[vdW-DF] LaY2Cu2Al7 [C2/m], neutral interstitial Cu (Cu(i)), 36-atom simulation cell: DOS within ~0.4 eV of EF = 0.382 states/eV per atom
[DFT-HSE06] YScTe3(010) surface [P21/m], 8.4-Å-thick slab: theoretical bandgap energy = 1.7 eV
[DFT-PBEsol] Ta2W5 [R-3m], (0001) surface, 19.3 Å film: DOS within ~0.2 eV of EF = 0.626 states/eV per atom
[DFT-r2SCAN] CaAgCuSi2 [I-4m2]: a-axis length = 4.146 angstrom, lattice constant c = 10.23 angstrom, density ρ = 5.057 g/cm³, mean NN distance = 2.556 angstrom, smallest interatomic separation = 2.313 angstrom
[r2SCAN+rVV10] MnCoGe [Pnma]: mean atomic volume = 13 A^3/atom
[r2SCAN-L] Yb2Pd2In [P4/mbm], Mg on the In site (MgIn), 1 of 6 replaced (remark: doubtful): DOS within ~0.4 eV of EF = 0.363 states/eV per atom
[DFT-PBEsol] YNi2Zn4 [I4/mmm]: lowest Γ-point phonon frequency excluding acoustic modes (imaginary reported as negative) = 102.4 1/cm
[vdW-DF-C09] Ag2Au2GeSb3 [P4/mmm] (remark: doubtful: it includes the strain energy of another functional's geometry): energy of mixing ΔE_mix (reference states: Au4GeSb3 and Ag4GeSb3, both in space group Pm-3m) = 1.402 meV/atom
[r2SCAN+D4] FrCuO2(100) surface [Cmcm], 13.7-Å-thick slab: E_vac − E_CBM = 2.7 eV
[BEEF-vdW] Zr2Zn3Al3 [Pmmm], neutral Zn-on-Zr antisite, 32-atom cell: DOS within ~0.4 eV of EF = 0.348 states/eV per atom
[vdW-DF-cx] FeRh2In(110) surface [Fm-3m], 8.7-Å-thick slab (remark: doubtful: it includes the strain energy of another functional's geometry): specific surface energy = 1.9 J/m2
[r2SCAN+D3(BJ)-ATM] YScO3(10-11) surface [R-3], 18.2-Å-thick slab: E_vac − E_CBM = 1.1 eV
[MN15] delafossite ScCuO2 [R-3m]: theoretical maximum bandgap in the neighbourhood of the Fermi energy = 5.963 eV, theoretical ε(lowest unoccupied) − ε(highest occupied) = 5.963 eV [experimental value: optical gap = 3.88 eV (3-layer polytype, powder, UV-vis absorption spectra)]
[r2SCAN+SOC] ordered MoP1.5As0.5(010) surface [Cm], 9.4-Å-thick slab: theoretical bandgap energy = 0.0 eV
[r2SCAN+rVV10] ordered W0.5Mo0.5Al [P4mm]: DOS within ~0.2 eV of EF = 0.421 states/eV per atom, average band velocity magnitude at EF = 5.027 10⁵ m/s
[DFT-r2SCAN] YZrCu2Ga2(11-20) surface [P-6m2], 4.2-Å-thick slab: theoretical bandgap energy = 0.0 eV
[MS0] Co3Pt2Al [P4/mmm]: total magnetic moment per atom = 0.9 μ_B/atom
[DFT-HSE06] Cs2Ni3S4 [Fmmm]: theoretical bandgap energy = 2.4 eV
[DFT (LDA)] SrCa2O3 [P-3m1], (10-10) surface, 12.0 Å film: E_vac − E_CBM = 2.6 eV
[DFT-HSE06] ZrNiGe(001) surface [Pnma], 10.9-Å-thick slab: DOS within ~0.2 eV of EF = 0.327 states/eV per atom
[DFT-r2SCAN] Cs2NbSeCl5 [I4mm], S on the Se site (SSe), 1 of 4 replaced: a-axis length = 7.382 angstrom, lattice constant c = 10.55 angstrom, average distance from the impurity site to its closest neighbour = 2.195 angstrom, relative change in volume per atom = -0.525 %
[PBEsol+DMFT] Co4PdAl5(101) surface [P4/mmm], 5.5-Å-thick slab: highest long-lived on-site d-electron moment in the paramagnetic (PM) phase = 1.444 Bohr magnetons, largest instantaneous d-shell magnetic moment = 1.761 Bohr magnetons
[DFT-HSE06] ordered Mg0.4Cd0.6Te(100) surface [C2], 10.2-Å-thick slab: theoretical bandgap energy = 1.9 eV [experimental value: Mg0.4Cd0.6Te (alloy, F-43m): band gap = 2.35 eV (film, 5 K)]
[HSE03] HfNbV2O8 [Cm], Cr on the vanadium site (Cr(V)) (6-fold site), 1 of 6 replaced: total magnetization of the cell = 10 Bohr magnetons, largest atomic spin magnetic moment = 2.536 Bohr magnetons
[PET-MAD-S 1.6 (machine-learned potential)] MgPd3Cu2 [P-3m1], (10-10) surface, 11.1 Å film: specific surface energy = 1.7 J/m2
[DFT-HSE06] YRhNiB2C [I-4m2] (remark: doubtful: it includes the strain energy of another functional's geometry): ΔHf = -0.7 eV atom⁻¹
[SOGGA] LiCo6Ge6(10-11) surface [P6/mmm], 7.5-Å-thick slab (remark: doubtful: it includes the strain energy of another functional's geometry): specific surface energy = 2.0 J/m2
[MS-B86bl] HfZr2TaN4 [P3m1], neutral Ta vacancy defect (VTa), supercell size: 32 atoms, reference: pure elements (remark: doubtful: it includes the strain energy of another functional's geometry): ΔEf = 2.4 eV
[HISS] CaYAuGe [F-43m]: DOS within ~0.4 eV of EF = 0.249 states/eV per atom
[vdW-DF2] Pb3Zn2S5 [C2/m], (010) surface, 4.1 Å film: E_vac − E_CBM = 4.0 eV
[r2SCAN+rVV10] NaMnSi2O6 [C2/c], (110) surface, 12.6 Å film: specific surface energy = 1.0 J/m2
[DFT-PBEsol] ScRu4Sn3(100) surface [I4/mmm], 4.5-Å-thick slab: work function φ = 4.5 eV